DFT results

formula & space group & case & measured & theory & remark & result \\
\hline
In2Ga3As5 & I-4m2 & +1.5% uniaxial strain along [110] & - & DFT-PBEsol & - & lattice parameter along the a axis 4.140 Å; cell length c 29.09 Å; mass density 5.419 g cm⁻³; average distance from each atom to its closest neighbor 2.504 Å; minimum distance from Ga to its nearest neighbors 2.476 Å; distance from Ga to its farthest first-shell neighbor 2.483 Å \\
ordered PtS0.5Se1.5 & - & atomically thin sheet, +1.2% biaxial strain in its plane & - & DFT-PBE & doubtful & EA 4.66 eV \\
rhombohedral yttrium aluminum nitride (YAlN2) & No. 166 & - & - & DFT-PBEsol & - & mh* (harmonic average over directions) 0.434 mₑ \\
rock-salt InN & No. 225 & - & InN (P63mc): band gap 0.7 eV (photoluminescence) & DFT (LDA) & - & theoretical smallest direct gap 1.249 eV \\
tetragonal ordered SnSe0.75Te0.25 & No. 99 & - & - & DFT (LDA) & - & theoretical Eg 0.00 eV \\
molybdenum tin sulfide (MoSnS4) & - & atomically thin sheet & - & DFT (LDA) & - & average distance from each atom to its closest neighbor 2.413 Å; vertical height h between the lowest and highest atoms 2.844 Å; lattice parameter along the a axis 3.378 Å; b lattice parameter 6.375 Å; ⟨d⟩ from the Mo site to its 6 NNs 2.397 Å \\
monoclinic SnSi3C2Ge2 & No. 8 & +1% biaxial strain in the (001) plane, other dimensions held & - & DFT-r2SCAN & - & average distance from each atom to its closest neighbor 2.069 Å; minimum distance from Si to its nearest neighbors 1.907 Å; distance from Si to its farthest first-shell neighbor 2.134 Å \\
cubic perovskite BaZrO3 & - & +1.5% shear strain between [001] and [110] & unstrained BaZrO3 (cubic perovskite, Pm-3m): smallest direct gap 4.89 eV (UV-visible transmittance) & HSEsol & - & theoretical smallest direct gap 4.787 eV \\
hexagonal zinc aluminum oxide (Zn2Al2O5) & No. 194 & - & - & DFT-PBEsol & - & mh* (harmonic average over directions) 1.129 mₑ \\
rhombohedral indium gallium aluminum phosphide (In4GaAl2P7) & No. 160 & at 2 GPa & - & PET-OMAD-S (machine-learned potential) & - & average volume per atom 22.6 Å³ per atom \\
rhombohedral B2NP & No. 160 & -0.8% biaxial strain in the (11-20) plane & - & DFT-PBEsol & without LO-TO splitting & highest optical phonon frequency at Γ 1006 cm^-1 \\
monoclinic Ir2Ni2SiGe3 & No. 6 & - & - & AM05 & - & average volume per atom 13.9 Å³ per atom \\
trigonal ordered GaTe0.5Se0.5 & No. 156 & at 4 GPa & - & PBE+D3(BJ) & - & average volume per atom 24.6 Å³ per atom \\
orthorhombic lead germanide (PbGe9) & No. 44 & - & - & DFT-PBEsol & - & average volume per atom 25.4 Å³ per atom \\
rhombohedral double perovskite Ba2BiTaO6 & - & -3% biaxial strain in the (0001) plane, other dimensions held & - & DFT-PBE & - & average distance from each atom to its closest neighbor 2.155 Å; minimum distance from Ba to its nearest neighbors 2.669 Å; distance from Ba to its farthest first-shell neighbor 2.669 Å \\
HfSnSSe3 & P3m1 & - & - & PBE+D3(BJ) & - & G_Hill 23.58 GPa; Hill Young's modulus EH 58.11 GPa; elastic stiffness coefficient c11 118.1 GPa; elastic stiffness coefficient c12 27.62 GPa; elastic stiffness coefficient c13 11.61 GPa \\
trigonal Ga3AlPSb3 & No. 156 & on the lattice of Ga3AlAsSb3 & - & DFT (LDA) & - & near-Fermi-level density of states (DOS, window half-width ≈ 0.2 eV) 0.065 states/eV per atom \\
Zr3Co2Si7 & Cmmm & - & - & DFT-PBE & - & maximum local spin moment 0.000 μ_B \\
TaW3Mo2 & Cm & -1% uniaxial strain along [010] & - & DFT-PBEsol & - & average volume per atom 15.8 Å³ per atom \\
Y2Al3N5 & Immm & - & - & DFT-PBE & - & theoretical smallest direct gap 1.382 eV \\
orthorhombic strontium zirconium tin oxide (Sr3ZrSn2O9) & No. 65 & - & - & DFT-PBE & - & theoretical smallest direct gap 2.653 eV \\
stishovite (SiO2) & P42/mnm & +2.25% shear strain between [001] and [110] & SiO2 (amorphous): electron mass 0.5 m_e (film, tunnelling effective mass, thermally grown thin oxide, Fowler-Nordheim tunnelling) & DFT-PBE & doubtful: the differences between the cells may be largely numerical noise or rounding & CBM effective mass 0.42 mₑ \\
tetragonal potassium tantalum oxide (K3TaO8) & No. 121 & -1.6% biaxial strain in the (001) plane & - & DFT-PBEsol & - & average volume per atom 14.7 Å³ per atom \\
monoclinic cadmium tin oxide (CdSnO3) & No. 12 & -3% biaxial strain in the (010) plane & - & DFT-PBE & - & energy difference ΔE with respect to the unstrained lattice 16.13 meV/atom; ⟨σ∥⟩ (tension positive) -5.697 GPa \\
hexagonal manganese sulfide (MnS) & No. 194 & at 10 GPa & - & DFT (LDA) & - & theoretical Eg 0.00 eV \\
orthorhombic Zr8CN3 & No. 21 & at 4 GPa & - & PET-MAD-S 1.6 (machine-learned potential) & - & average volume per atom 16.3 Å³ per atom \\
hexagonal NiPt intermetallic & No. 187 & +3.6% uniaxial strain along [0001], other dimensions held & - & DFT-PBEsol & - & average distance from each atom to its closest neighbor 2.664 Å; minimum distance from Pt to its nearest neighbors 2.664 Å; distance from Pt to its farthest first-shell neighbor 2.682 Å \\
hexagonal BP & No. 194 & - & BP (F-43m): volume 11.68 Å³/atom (diffraction) & DFT (LDA) & - & average volume per atom 15.4 Å³ per atom \\
orthorhombic barium hafnium lead oxide (Ba3HfPb2O9) & No. 38 & on the lattice of Ba3HfTi2O9 & - & DFT-r2SCAN & - & average distance from each atom to its closest neighbor 2.194 Å; ⟨d⟩ from the Pb site to its 4 NNs 2.045 Å \\
orthorhombic ruthenium molybdenum silicide (RuMoSi4) & No. 67 & - & - & DFT-r2SCAN & - & near-Fermi-level density of states (DOS, window half-width ≈ 0.4 eV) 0.157 states/eV per atom \\
KFeZr2O6 & Amm2 & - & - & SevenNet-0 (machine-learned potential) & not the ground state; without LO-TO splitting & highest optical phonon frequency at Γ 794 cm^-1 \\
cubic Na3PSe4 & No. 217 & - & - & DFT-PBEsol & - & G_Hill 7.53 GPa; Hill Young's modulus EH 20.42 GPa; elastic stiffness coefficient c11 40.77 GPa; elastic stiffness coefficient c12 15.29 GPa; elastic stiffness coefficient c44 5.21 GPa \\